{"formula": "Hf₂SnS₄Se₂", "sg": "No. 8", "xc": "r2SCAN+D3(BJ)", "hole mass (harmonic mean over directions) [m_e]": 0.501}
{"formula": "Mg₂HfO₄", "sg": "No. 12", "xc": "PBEsol", "bulk modulus [GPa]": 141}
{"formula": "TaNi₅", "sg": "No. 216", "xc": "r2SCAN", "volume [Å³ per atom]": 11.5}
{"formula": "Nb₃MoRu₂", "sg": "No. 123", "xc": "HSE12s", "lowest optical phonon at the zone centre (negative if imaginary) [cm⁻¹]": 99.89}
{"formula": "CaZn₂P₂", "sg": "No. 164", "xc": "PBEsol", "volume [Å³ per atom]": 18.5, "observed": "volume 19.31 Å³/atom (diffraction)"}
{"formula": "ordered In₀.₇₅Ga₀.₂₅", "sg": "No. 221", "case": "on the lattice of In3Sn", "xc": "rSCAN", "remark": "doubtful", "density of states within about 0.2 eV of the Fermi level [states/eV per atom]": 0.543, "mean Fermi velocity [10⁵ m/s]": 10.03}
{"formula": "Li₂CrOCl₅", "sg": "No. 8", "xc": "r2SCAN", "lowest optical phonon at the zone centre (negative if imaginary) [cm⁻¹]": 38.13}
{"formula": "NiCuTe", "sg": "No. 216", "xc": "PBEsol", "elastic constant C44 [GPa]": 28.31, "Drude plasma energy (mean over directions) [eV]": 5.683, "resistivity times mean free path, ρλ (mean over directions) [10⁻¹⁶ Ω m²]": 9.834, "Poisson's ratio (Hill average)": 0.411, "longitudinal speed of sound in a polycrystal [km/s]": 4.180, "transverse speed of sound in a polycrystal [km/s]": 1.626}
{"formula": "MgCu2SiTe4", "sg": "I-42m", "xc": "HSE06", "formation energy [eV per atom]": -0.41}
{"formula": "SbAsTe₂Se", "sg": "No. 8", "xc": "HSE06+D3(BJ)", "computed band gap [eV]": 0.61}
{"formula": "ordered GaP₀.₆Sb₀.₄", "sg": "No. 160", "xc": "HISS", "volume [Å³ per atom]": 23.1}
{"formula": "Ge₂O₃", "sg": "No. 148", "xc": "r2SCAN", "remark": "doubtful: it includes the strain energy of another functional's geometry", "formation energy [eV per atom]": -1.60}
{"formula": "Ru₃Zn₂Si", "sg": "No. 65", "xc": "PBEsol", "formation energy [eV per atom]": -0.22}
{"formula": "HfCuAl", "sg": "No. 71", "xc": "PET-OMAD-S (machine-learned potential)", "formation energy [eV per atom]": -0.31}
{"formula": "SrLaAgSn", "sg": "No. 216", "xc": "MACE-MPA-0 (machine-learned potential)", "bulk modulus [GPa]": 44}
{"formula": "InAl₂As₃", "sg": "No. 156", "xc": "rSCAN", "remark": "doubtful: it includes the strain energy of another functional's geometry", "formation energy [eV per atom]": -0.54}
{"formula": "Ga₅N₃As₂", "sg": "No. 160", "case": "+2% biaxial strain in the (10-10) plane, other dimensions held", "xc": "PBEsol", "computed band gap [eV]": 0.00}
{"formula": "alpha-Zn2V2O7", "sg": "C2/c", "xc": "r2SCAN", "lowest optical phonon at the zone centre (negative if imaginary) [cm⁻¹]": 73.61, "mean electronic relative permittivity": 4.148, "long-wavelength refractive index (mean over directions)": 2.037}
{"formula": "MgGa₂", "sg": "No. 155", "xc": "PBEsol", "resistivity from phonons at 300 K (in the basal plane) [μΩ cm]": 13.28, "resistivity from phonons at 300 K (along c) [μΩ cm]": 12.27, "electron-phonon coupling constant λ": 1.068, "electrons' mean free path at 300 K [nm]": 6.023}
{"formula": "Zr₂RuSi₂", "sg": "No. 71", "xc": "HSE06", "volume [Å³ per atom]": 16.5}
{"formula": "RuNi3Al4", "sg": "Im-3m", "xc": "PET-OMat-S (machine-learned potential)", "volume [Å³ per atom]": 12.4}
{"formula": "BaCaZn2Ga2", "sg": "P-3m1", "xc": "PBEsol", "resistivity times mean free path, ρλ (in the basal plane) [10⁻¹⁶ Ω m²]": 20.62, "resistivity times mean free path, ρλ (along c) [10⁻¹⁶ Ω m²]": 23.50, "Poisson's ratio (Hill average)": 0.219, "longitudinal speed of sound in a polycrystal [km/s]": 4.114, "transverse speed of sound in a polycrystal [km/s]": 2.469, "elastic Debye temperature [K]": 284.2}
{"formula": "In₂CoNiSb₂", "sg": "No. 160", "case": "+0.5% biaxial strain in the (10-10) plane", "xc": "PET-OMat-S (machine-learned potential)", "lowest optical phonon at the zone centre (negative if imaginary) [cm⁻¹]": 74.54}
{"formula": "TaPd₂Zn", "sg": "No. 123", "xc": "r2SCAN", "phonon-limited resistivity at 300 K [μΩ cm]": 11.6}